Computed values

formula, space group, case, method, remark, result, lab value
Sc2InAlO6, R3, -, SevenNet-0 (machine-learned potential), -, arithmetic mean of the Voigt and Reuss shear moduli 75.97 GPa; Young's modulus (Voigt–Reuss–Hill average) 199.1 GPa; c11 306.3 GPa; c12 151.4 GPa; c13 112.0 GPa; c33 237.0 GPa, -
wurtzite zinc sulfide, "P6₃mc, No. 186", -1.2% [112̄0] uniaxial strain, DFT (PBE), -, m_e* 0.18 mₑ, unstrained ZnS (P63mc): electron mass 0.28 m_e (experimental value quoted from Madelung's 1992 compilation)
Ti₂NbGe₆, "C222, No. 21", "biaxial ε_∥ = -3%, (010) plane", PET-OMat-S (machine-learned potential), -, E_strain 28.77 meV per atom; mean in-plane stress σ_∥ (positive = tensile) -9.786 GPa, -
CsRb₂Mn₃F₉, "P6₃/mmc, No. 194", -, r2SCAN meta-GGA, -, largest single-site spin moment (m_max) 4.600 μB, -
HgZnS₂, "P6₃mc, No. 186", +1.6% [112̄0] uniaxial strain, PBEsol+D3(BJ)+U, -, calculated minimum direct energy gap 0.356 eV, -
KNaH₄N₂, "Pm, No. 6", -, DFT-LDA, doubtful, lattice constant a 4.385 Å, -
HfWTi₂O₈, "Cmm2, No. 35", -, DFT (PBEsol), -, formation energy per atom -2.92 eV per atom, -
beta-quartz silica, -, -, WC, -, calculated minimum direct energy gap 5.626 eV, "SiO2 (P42/mnm): optical gap 8.75 eV (single crystal, 290 K, optical absorption threshold)"
MoAg, Cmmm, -, LAK, -, DOS near E_F (about ±0.2 eV) 0.730 states/eV per atom; Fermi-surface average of v_F 5.532 10⁵ m/s, -
PtIr₃GeSi₃, "Pm, No. 6", -, DFT (PBE), doubtful: it includes the strain energy of another functional's geometry, formation energy per atom -0.61 eV per atom, -
t-hafnium oxide, -, +2% axial strain along [001] at fixed cross-section, GW (G0W0@PBE), -, calculated minimum direct energy gap 6.193 eV, "unstrained HfO2 (monoclinic, P21/c): smallest direct gap 5.61 eV (powder, 300 K, diffuse reflectance)"
silver chromium disulfide, "R3m, No. 160", "collinear AFM, moments changing sign from one (101̄0) plane to the next", DFT (PBEsol), -, volume per atom 17.1 Å^3/atom, "AgCrS2 (R3m): volume 17.93 Å³/atom (4 K, diffraction)"
ZnO, F-43m, -1% biaxial strain in the (111) plane, RPBE, -, E_strain 1.932 meV per atom; mean in-plane stress σ_∥ (positive = tensile) -2.238 GPa, -
Ti₆CN₅, "C2/m, No. 12", "biaxial ε_∥ = +0.75%, (100) plane", r2SCAN meta-GGA, -, DOS near E_F (about ±0.4 eV) 0.356 states/eV per atom; E_strain 1.856 meV per atom; mean in-plane stress σ_∥ (positive = tensile) 4.397 GPa, -
NiAg, "R3̄m, No. 166", +1% [0001] uniaxial strain, EAM (force field), -, softest optical mode frequency at q = 0 (negative if unstable) 90.07 cm^-1, -
HfTiN₂O, "Cm, No. 8", shear strain of +2.25% between the [100] and [010] directions, DFT (PBE), "doubtful: the cells may differ in a second way, such as a distortion that only some of them made, so their differences needn't come from the stated change", hole effective mass (harmonic mean over directions) 0.894 mₑ, -
WC-type MoN, P-6m2, "-3% biaxial strain in the (10-10) plane, other dimensions held", DFT (PBE), -, DOS near E_F (about ±0.2 eV) 0.507 states/eV per atom; Fermi-surface average of v_F 6.565 10⁵ m/s; E_strain 55.23 meV per atom; mean in-plane stress σ_∥ (positive = tensile) -30.78 GPa, -
trigonal selenium, "P3₂21, No. 154", -, PBE+D3, -, volume per atom 25.7 Å^3/atom, volume 26.10 Å³/atom (diffraction)
Zr5Al2C3, R-3m, -1.6% biaxial strain in the (11-20) plane, AM05, -, DOS near E_F (about ±0.2 eV) 0.312 states/eV per atom, -
BST50, "Cm, No. 8", "+4.5% (001) biaxial strain, out-of-plane dimension fixed", PBE0, -, calculated bandgap energy 4.69 eV, "Ba0.5Sr0.5TiO3 (alloy, Pm-3m): optical gap 3.05 eV (film, spin-coated at 5500 rpm on Si(100), annealed 850 C, reflectance Tauc plot)"
MoCoSi, P-62m, -0.75% uniaxial strain along [11-20], DFT (PBE), -, DOS near E_F (about ±0.2 eV) 1.129 states/eV per atom; E_strain 0.663 meV per atom; stress along the uniaxial loading direction (positive for tension) -2.056 GPa, -
SnSi5C6, P3m1, -2.4% biaxial strain in the (0001) plane, GFN1-xTB (tight binding), -, hole effective mass (harmonic mean over directions) 1.185 mₑ; E_strain 21.64 meV per atom; mean in-plane stress σ_∥ (positive = tensile) -12.91 GPa, -
ReMn₂AlO₆, "R3, No. 146", -, PBE+U, -, magnetic moment per atom 0.80 μB per atom, -
GaB3N2P2, P-6m2, -, PET-OMat-S (machine-learned potential), doubtful: it includes the strain energy of another functional's geometry, formation energy per atom 0.13 eV per atom, -
AsTe, Fm-3m, -0.5% biaxial strain in the (001) plane, DFT (PBEsol), -, softest optical mode frequency at q = 0 (negative if unstable) 153.6 cm^-1, -
Na4SrCS, P-6m2, -, PW91, doubtful, DOS near E_F (about ±0.2 eV) 0.177 states/eV per atom, -
AuCu₃Sn₄, "Pmma, No. 51", "biaxial ε_∥ = +2%, (001) plane", r2SCAN meta-GGA, -, DOS near E_F (about ±0.4 eV) 0.333 states/eV per atom; E_strain 6.066 meV per atom; mean in-plane stress σ_∥ (positive = tensile) 2.546 GPa, -
NaNbWO₆, "Imma, No. 74", -, DFT (PBEsol), -, volume per atom 15.4 Å^3/atom, -
CoFe, "Pm3̄m, No. 221", -, DFT (PBEsol), -, volume per atom 10.9 Å^3/atom, volume 11.66 Å³/atom (diffraction)
tetragonal perovskite barium titanate, -, -, GW (G0W0@LDA), -, calculated bandgap energy 3.40 eV, band gap 3.4 eV (bulk)
In₃Se₂S, "Cm, No. 8", -, PBE+D3(BJ), -, calculated minimum direct energy gap 0.444 eV, -
MnFe₂Pd₄Ni₅, "Pmm2, No. 25", "biaxial ε_∥ = +1%, (001) plane", DFT (PBE), -, magnetic moment per atom 1.20 μB per atom, -